Computed values

MnP-type PdGe (space group Pnma), (010) surface, 5.4 Å film
functional: GGA-PBEsol
theoretical band gap: 0.00 eV

MnFeCo2 (space group Imm2), (010) surface, 8.0 Å film
functional: GGA-PBEsol
theoretical band gap: 0.00 eV

AlGa2P2As(11-20) (space group P3m1, trigonal), 3.9 Å film
functional: GGA-PBE
theoretical band gap: 1.92 eV

Zn3SSe2(100) (space group Cmc2_1, orthorhombic), 17.6 Å film
functional: HSE06@PBE
theoretical band gap: 3.02 eV

aluminum niobate (AlNbO4) (space group Cmmm, orthorhombic), (010) facet, 12.9 Å film
functional: revPBE
theoretical band gap: 1.66 eV

wurtzite tin carbide(10-10) (space group P6_3mc, hexagonal), 15.4 Å film, hydrogen-capped
functional: GGA-PBEsol
theoretical band gap: 1.49 eV

RhRu2(001) (space group Cmcm, orthorhombic), 8.5 Å film
functional: r²SCAN
theoretical band gap: 0.00 eV

α-cristobalite silica
functional: GGA-PBEsol
theoretical band gap: 5.55 eV
experiment: SiO2 (phase not stated): band gap = 9.0 eV (indirect)

CrReO6 (space group P4/mmm, tetragonal)
functional: r²SCAN
remark: doubtful
theoretical band gap: 0.00 eV

GeSc2Te4(100) (space group I-4m2, tetragonal), 8.9 Å film
functional: GGA-PBEsol
theoretical band gap: 0.57 eV

Ga3AlO6 (space group Cm, monoclinic)
functional: HSE06@PBE
theoretical band gap: 4.15 eV
experiment: Al0.5Ga1.5O3 (alloy, monoclinic beta, C2/m): band gap = 5.15 eV (film, XPS energy loss onset)

Ge2SSe (space group Pmc2_1, orthorhombic)
functional: HSE06@PBE
theoretical band gap: 1.49 eV
experiment: Ge2SSe (alloy, Pnma): band gap = 1.28 eV (optical absorption)